{"formula": "Co2Cu", "sg": "P-3m1", "case": "(0001) in-plane biaxial strain of -2%", "xc": "MEAM (force field)", "average volume per atom [Å^3/atom]": 11}
{"formula": "ScHO2", "sg": "Cmc21", "case": "pressure: 6 GPa", "xc": "LDA", "remark": "doubtful", "orientationally averaged effective hole mass (harmonic average) [m_0]": 1.024}
{"formula": "NbSn2S6", "sg": "P-3m1", "case": "pressure: 4 GPa", "xc": "rVV10", "near-Fermi-level density of states (DOS, window half-width ≈ 0.2 eV) [states/eV per atom]": 0.272}
{"formula": "RbN2", "sg": "I4/mmm", "case": "+1.5% (100) biaxial strain, out-of-plane dimension fixed", "xc": "r2SCAN", "near-Fermi-level density of states (DOS, window half-width ≈ 0.2 eV) [states/eV per atom]": 0.691, "avg. Fermi velocity v_F [10⁵ m/s]": 3.175, "strain-induced change in total energy [meV per atom]": 1.249, "⟨σ_∥⟩ (tension positive) [GPa]": 0.836}
{"formula": "WTiS3Se", "sg": "P3m1", "case": "at 3 GPa", "xc": "rev-vdW-DF2", "average volume per atom [Å^3/atom]": 18}
{"formula": "In4GaBP6", "sg": "Cm", "xc": "LDA", "average volume per atom [Å^3/atom]": 21}
{"formula": "Ba2ZrTiO6", "sg": "Fm-3m", "xc": "r2SCAN", "remark": "doubtful: it includes the strain energy of another functional's geometry", "ΔE relative to P4/mmm [meV per atom]": -11.80}
{"formula": "Li6PBi", "sg": "P-6m2", "xc": "PET-OMAD-S (machine-learned potential)", "average volume per atom [Å^3/atom]": 17}
{"formula": "PbHgSTe", "sg": "P4/mmm", "xc": "SCAN", "near-Fermi-level density of states (DOS, window half-width ≈ 0.2 eV) [states/eV per atom]": 0.336, "avg. Fermi velocity v_F [10⁵ m/s]": 7.197}
{"formula": "CoSnF6", "sg": "Fm-3m", "xc": "PET-OMat-S (machine-learned potential)", "remark": "without LO-TO splitting", "highest-frequency Γ mode without LO–TO splitting [cm-1]": 606}
{"formula": "SnMgO2", "case": "2D sheet", "xc": "r2SCAN", "electron affinity [eV]": 2.8}
{"formula": "CuNiSe2", "sg": "P3m1", "case": "+2% (0001) biaxial strain, out-of-plane dimension fixed", "xc": "PBEsol", "near-Fermi-level density of states (DOS, window half-width ≈ 0.4 eV) [states/eV per atom]": 0.578, "strain-induced change in total energy [meV per atom]": 8.896, "⟨σ_∥⟩ (tension positive) [GPa]": 3.925}
{"formula": "MoSe2", "case": "2D sheet", "xc": "GFN1-xTB (tight binding)", "calculated minimum direct energy gap [eV]": 1.302}
{"formula": "α-V2O5", "case": "(100) in-plane biaxial strain of +3%", "expt.": "unstrained V2O5 (Pmmn): volume = 12.80 Å³/atom (292 K, diffraction)", "xc": "LDA", "remark": "doubtful: it relaxed to a cell whose proportions differ from the given one's by over 8%", "average volume per atom [Å^3/atom]": 12}
{"formula": "tetragonal AgGaS2", "case": "(001) in-plane biaxial strain of +3%", "expt.": "unstrained AgGaS2 (I-42d): volume = 21.15 Å³/atom (diffraction)", "xc": "PBE+D3", "average volume per atom [Å^3/atom]": 22}
{"formula": "ZrMoCN", "sg": "P3m1", "case": "under uniaxial strain of +1.5% in the [0001] direction", "xc": "PBEsol", "average volume per atom [Å^3/atom]": 11}